Calculated properties

tetragonal TiPt6Sn in P4/mmm, #123 by hybrid DFT (HSE06) → V/N 15.6 Å³/atom
rhombohedral Mg3Pt2Cd2 in R-3m, #166 by DFT (PBEsol) → formation energy from the elements -0.47 eV/atom
tetragonal Fe2Ru9Cu in P4/mmm, #123 by PBEsol+SOC → net spin moment 0.07 μB/atom
monoclinic Co2Pd2Ni3 in Cm, #8 by DFT-LDA → electronic density of states near the Fermi level (within about 0.2 eV) 1.207 states/eV per atom, spin polarization near the Fermi level -76.63 %, max. atomic spin moment m_s 1.816 μB
monoclinic Cu8Al in C2/m, #12 by EAM (force field) → minimum optical phonon frequency ω_min at the Γ point (imaginary modes negative) 108.1 cm^-1
C6H2F4 in P21/c, at 6 GPa by rVV10 → V/N 8.8 Å³/atom [observed: C6H2F4 (P21/c) at ambient pressure: volume = 11.81 Å³/atom (173 K, diffraction)]
monoclinic Mg3Cd2Zn3O8 in Cm, #8, pressurized to 6 GPa by PET-OMat-S (machine-learned potential) → V/N 12.8 Å³/atom
monoclinic C4H6N6O3 in C2/c, #15 by PBEsol+D3(BJ) (remark: doubtful) → directionally averaged hole effective mass (harmonic mean) 4.667 m_0
NiAs-type NbS by PBEsol+DMFT → maximum PM-phase persistent d-shell moment 0.152 μB, largest unscreened (instantaneous) d-shell local moment 1.693 μB, quasiparticle mass enhancement 1/Z 1.124
rhombohedral Hf2Zr2N3 in R3m, #160 by DFT (r2SCAN) → electronic density of states near the Fermi level (within about 0.2 eV) 0.633 states/eV per atom
monoclinic La3GeS2 in C2/c, #15 by PET-OMAD-S (machine-learned potential) → incompressibility 71 GPa
tetragonal Rb2CdGeTe4 in I-42m, #121 by SCAN → conduction-band effective mass 0.39 m_0